DFT results

formula & space group & case & theory & remark & result & experimental value \\
\hline
GeSi9 & R3m & -2.25% biaxial strain in the (0001) plane & PBE & - & total energy per atom referenced to zero strain 14.05 meV/atom; mean biaxial stress (tension positive) -4.995 GPa & - \\
PtHfS4 & P2/m & - & GW (G0W0@LDA) & - & computed energy band gap 1.27 eV & - \\
RuMo & P-6m2 & (0001) plane strained biaxially by +0.8% & PBEsol & - & a-axis lattice constant 2.762 Å; c lattice constant 4.380 Å; D_calc 11.31 g/cm^3; ⟨dNN⟩ 2.709 Å; shortest Mo–neighbor distance in the first coordination shell 2.709 Å; longest Mo bond length in the first coordination shell 2.762 Å & - \\
W4S7Te & Cm & +0.8% uniaxial strain along [100] & PET-MAD-S 1.6+D3(BJ) (machine-learned potential) & - & V/N 19.1 Å³ per atom & - \\
ordered Sn0.3Si0.7 & R3m & (0001) plane strained biaxially by -0.8% & PBEsol & without LO-TO splitting & highest optical phonon frequency at Γ 472 cm-1 & - \\
ordered MoS0.5SeTe0.5 & P3m1 & (0001) plane strained biaxially by +0.8% & PBE0@PBE & - & computed energy band gap 1.51 eV & - \\
Ir3Ge7-type molybdenum antimonide & - & - & PBEsol & - & electronic DOS in a window of about ±0.4 eV centered on the Fermi energy 0.838 states/eV per atom & - \\
tin monosulfide & R3m & - & LDA & - & V/N 23.1 Å³ per atom & SnS (Pnma): volume = 24.19 Å³/atom (diffraction) \\
NbPbAsO6 & P312 & - & MACE-MPA-0 (machine-learned potential) & - & V/N 14.3 Å³ per atom & - \\
ditantalum silicide & I4/mcm & (100) in-plane biaxial strain of +2%, no out-of-plane cell relaxation & PBEsol & - & DOS at EF 0.525 states/eV per atom & - \\
HfNCl & R-3m & - & MACE-MPA-0+D3(BJ) (machine-learned potential) & - & frequency of the lowest Γ-point optical mode (negative values denote imaginary frequencies) 101.0 cm-1 & - \\
ordered W0.5Mo0.5 & Cmmm & - & PBEsol & - & B0 302 GPa & - \\
stannite GaZn2CuS4 & - & uniaxial ε_[001] = +2%, ε⊥ = 0 & r2SCAN & - & frequency of the lowest Γ-point optical mode (negative values denote imaginary frequencies) 88.08 cm-1; one-third of the trace of the high-frequency dielectric tensor 6.324; mean long-wavelength refractive index 2.515 & - \\
ZrSi5N8 & I-4 & - & r2SCAN & doubtful & direction-averaged hole mass mh (harmonic mean) 2.268 m0 & - \\
Mn2CrHf3 & Fd-3m & - & PBE & - & E_f -0.15 eV per atom & - \\
ScGe2SbS5 & P3m1 & - & rev-vdW-DF2 & - & direction-averaged hole mass mh (harmonic mean) 1.208 m0 & - \\
Ru3Ir & Cmmm & 4 GPa & LDA (VWN) & - & magnetic moment per atom 0.37 μ_B/atom & - \\
NiPtCoMn & Pmm2 & (100) plane strained biaxially by +1% & PBEsol & - & electronic DOS in a window of about ±0.2 eV centered on the Fermi energy 1.065 states/eV per atom; Fermi-surface average of vF 2.414 10⁵ m/s; spin polarization near the Fermi level -18.44 %; max. atomic spin moment ms 3.244 μ_B; total energy per atom referenced to zero strain 2.732 meV/atom; mean biaxial stress (tension positive) 4.075 GPa & - \\
V4InC3 & P63/mmc & - & PBEsol & - & electronic DOS in a window of about ±0.4 eV centered on the Fermi energy 0.432 states/eV per atom & - \\
In2Mg2O5 & C2/m & - & SevenNet-l3i5+D3(BJ) (machine-learned potential) & - & frequency of the lowest Γ-point optical mode (negative values denote imaginary frequencies) 76.07 cm-1 & - \\
PbFe2TiO6 & R3 & on the lattice of BaFe2TiO6 & PBE+U & - & magnetic moment per atom 0.00 μ_B/atom & - \\
BaPbRu2O6 & Imm2 & - & WC & doubtful: it includes the strain energy of another functional's geometry & E_f -1.40 eV per atom & - \\
isoferroplatinum (FePt3) & - & - & PBE & not the ground state & electronic DOS in a window of about ±0.2 eV centered on the Fermi energy 1.075 states/eV per atom; Fermi-surface average of vF 3.189 10⁵ m/s; spin polarization near the Fermi level -34.51 %; modulus of rigidity (Hill average) 80.14 GPa; Young's modulus (Voigt–Reuss–Hill average) 214.8 GPa; single-crystal elastic constant C11 301.4 GPa & - \\
ordered Ta0.5Nb0.5O2 & Cmmm & 20 GPa & WC & - & computed energy band gap 0.00 eV & - \\
SnGa2Cd3O8 & Cm & (100) in-plane biaxial strain of +2%, no out-of-plane cell relaxation & PBE & doubtful & direction-averaged hole mass mh (harmonic mean) 6.364 m0 & - \\
titanium aluminide & R-3m & - & PBE & - & electronic DOS in a window of about ±0.2 eV centered on the Fermi energy 1.118 states/eV per atom; Fermi-surface average of vF 2.788 10⁵ m/s & - \\
ordered PbSn2S1.5Se1.5 & Pm & uniaxial [001] strain of -1.5% & PBE & - & V/N 27.1 Å³ per atom & - \\
AgNiSe2S2 & P2/m & - & PW91 & - & electronic DOS in a window of about ±0.2 eV centered on the Fermi energy 0.530 states/eV per atom & - \\
AlAuCa6 & C2/m & - & PBE & - & V/N 33.5 Å³ per atom & - \\
TaSnS2Se2 & P3m1 & - & MACE-MPA-0 (machine-learned potential) & doubtful: it includes the strain energy of another functional's geometry & E_f -0.45 eV per atom & - \\
ZnSn7O8 & Cm & - & rev-vdW-DF2 & - & direction-averaged hole mass mh (harmonic mean) 2.436 m0 & - \\
ordered ZnSe0.5Te0.5 & R3m & (0001) plane strained biaxially by +1% & LDA & - & total energy per atom referenced to zero strain 1.820 meV/atom; mean biaxial stress (tension positive) 1.128 GPa & - \\